First-principles data

| formula | symmetry | system | experiment | functional | remark | highest Γ-point phonon frequency [cm-1] |
|---|---|---|---|---|---|---|
| NaBeSb | No. 194 | ε_biax = -2.4% in the (0001) plane, all other strains zero | - | DFT (PBEsol) | without LO-TO splitting | 589 |
| IrNiSi4 | No. 166 | - | - | PET-OMat-S (machine-learned potential) | without LO-TO splitting | 389 |
| wurtzite CdTe | No. 186 | - | CdTe (F-43m): highest zone-centre phonon = 141 cm⁻¹ (Raman scattering) | SevenNet-l3i5 (machine-learned potential) | without LO-TO splitting | 133 |
| ordered Cd0.25Zn0.75Se0.25Te0.75 | No. 25 | - | - | MACE-MPA-0 (machine-learned potential) | without LO-TO splitting | 184 |
| Mn2CoFeGe2 | P-6m2 | - | - | MACE-MPA-0 (machine-learned potential) | without LO-TO splitting | 259 |
| delta-TiN | - | - | - | DFT (PBEsol) | without LO-TO splitting | 535 |
| WMoNbO9 | No. 99 | - | - | SevenNet-0 (machine-learned potential) | without LO-TO splitting | 888 |
| 2H-SiC | - | - | SiC (3-layer polytype, F-43m): highest zone-centre phonon = 795 cm⁻¹ (Raman) | PET-OMat-S (machine-learned potential) | without LO-TO splitting | 806 |
| Pb2SnTiO6 | I4mm | - | - | MACE-MPA-0 (machine-learned potential) | without LO-TO splitting | 777 |
| hcp Fe | - | ε_biax = +1.5% in the (0001) plane | - | DFT (PBE) | without LO-TO splitting | 328 |
| Ge2SeSO6 | No. 6 | - | - | SevenNet-l3i5 (machine-learned potential) | doubtful: it relaxed to a cell whose proportions differ from the given one's by over 8%; without LO-TO splitting | 856 |
| Zn2SSe | R3m | +0.8% uniaxial strain along [0001] | - | DFT (PBEsol) | without LO-TO splitting | 297 |